Computed values

CsLaS₂ in R3̄m, no. 166; GGA-PBEsol; atomic volume 32 A^3/atom
CsCl-type SiRu in Pm-3m; GGA-PBEsol; atomic volume 12 A^3/atom
TaIr2Al in P4/mmm; DFT-LDA; atomic volume 14 A^3/atom
ScInGaN₃ in P3m1, no. 156; GGA-PBEsol; atomic volume 11 A^3/atom
NiS in P4₂/mmc, no. 131; GGA-PBEsol; atomic volume 15 A^3/atom; vs experiment: NiS (R3m): volume = 13.96 Å³/atom (diffraction)
TiNb₂Ru₃ in P4/mmm, no. 123; r2SCAN meta-GGA; atomic volume 15 A^3/atom
Hf2ZrTiN4 in P4mm; GGA-PBEsol; atomic volume 11 A^3/atom
RbSe3Cl in R3m; SevenNet-l3i5 (machine-learned potential) (remark: doubtful: it relaxed to a cell whose proportions differ from the given one's by over 8%); atomic volume 34 A^3/atom
YLuV2O8 in I-4m2; DFT-LDA; atomic volume 12 A^3/atom
K in Im-3m; PET-OMAD-S (machine-learned potential); atomic volume 71 A^3/atom; vs experiment: volume = 75.62 Å³/atom (diffraction)
AlN, +3% [11̄00] uniaxial strain; PET-MAD-S 1.6 (machine-learned potential); atomic volume 11 A^3/atom; vs experiment: unstrained AlN (P63mc): volume = 10.43 Å³/atom (diffraction)
wurtzite ZnO in P63mc; r2SCAN meta-GGA; atomic volume 12 A^3/atom; vs experiment: volume = 11.90 Å³/atom (293 K, diffraction)
antiperovskite La₃AlN; PET-MAD-S 1.6 (machine-learned potential); atomic volume 26 A^3/atom
β-Mg₂Si, (110)-plane biaxial strain: +0.5%; DFT-LDA; atomic volume 21 A^3/atom; vs experiment: unstrained Mg2Si (Fm-3m): volume = 21.34 Å³/atom (diffraction)
IrRhAl2 in P4/mmm, 2 + 2 superlattice; GGA-PBEsol; atomic volume 13 A^3/atom
hcp Zn in P6₃/mmc, no. 194; rev-vdW-DF2 (remark: doubtful: it relaxed to a cell whose proportions differ from the given one's by over 8%); atomic volume 15 A^3/atom; vs experiment: volume = 15.21 Å³/atom (diffraction)
WNbSi₄ in P4/mmm, no. 123; PET-OMAD-S (machine-learned potential); atomic volume 14 A^3/atom
MgZnO₂ in P4̄m2, no. 115, (100)-plane biaxial strain: +2%; rigid-ion Morse (force field); atomic volume 12 A^3/atom
Ta in Im3̄m, no. 229; r2SCAN meta-GGA; atomic volume 18 A^3/atom; vs experiment: volume = 18.01 Å³/atom (diffraction)
hcp Y in P6₃/mmc, no. 194, pressurized to 1 GPa; MEAM (force field); atomic volume 32 A^3/atom; vs experiment: Y (P63/mmc) at ambient pressure: volume = 33.79 Å³/atom (diffraction)
wurtzite GeC in P6₃mc, no. 186, pressurized to 3 GPa; TPSS; atomic volume 12 A^3/atom
zeta′-Au₅Sn; r2SCAN meta-GGA; atomic volume 18 A^3/atom; vs experiment: volume = 17.88 Å³/atom (diffraction)
CaMg2Bi2 in P-3m1; GGA-PBE; atomic volume 31 A^3/atom; vs experiment: volume = 29.57 Å³/atom (173 K, diffraction)
NiOsAl2 in P4/mmm; vdW-DF-C09; atomic volume 13 A^3/atom
Na₂HgO₂ in I4/mmm, no. 139, (001)-plane biaxial strain: -4.5%; PET-OMat-S (machine-learned potential); atomic volume 15 A^3/atom; vs experiment: unstrained Na2HgO2 (I4/mmm): volume = 15.49 Å³/atom (diffraction)
Au; DFT-LDA; atomic volume 17 A^3/atom; vs experiment: volume = 16.88 Å³/atom (293 K, diffraction)
Cs₂SnI₆ double perovskite; revTPSS; atomic volume 46 A^3/atom; vs experiment: volume = 43.67 Å³/atom (293 K, diffraction)
TlBiTeSe in C2/m; PET-OMAD-S (machine-learned potential); atomic volume 31 A^3/atom
beta-AgI in P6₃mc, no. 186; GFN1-xTB (tight binding); atomic volume 36 A^3/atom; vs experiment: volume = 34.03 Å³/atom (diffraction)
ZnAl2O4 spinel in Fd-3m, +2.4% uniaxial strain along [001]; DFT-LDA; atomic volume 9 A^3/atom; vs experiment: unstrained ZnAl2O4 (Fd-3m): volume = 9.44 Å³/atom (diffraction)
B2 YCu; GGA-PBEsol; atomic volume 20 A^3/atom
Al₂PSb in P4̄m2, no. 115; PET-OMat-S+D3(BJ) (machine-learned potential); atomic volume 24 A^3/atom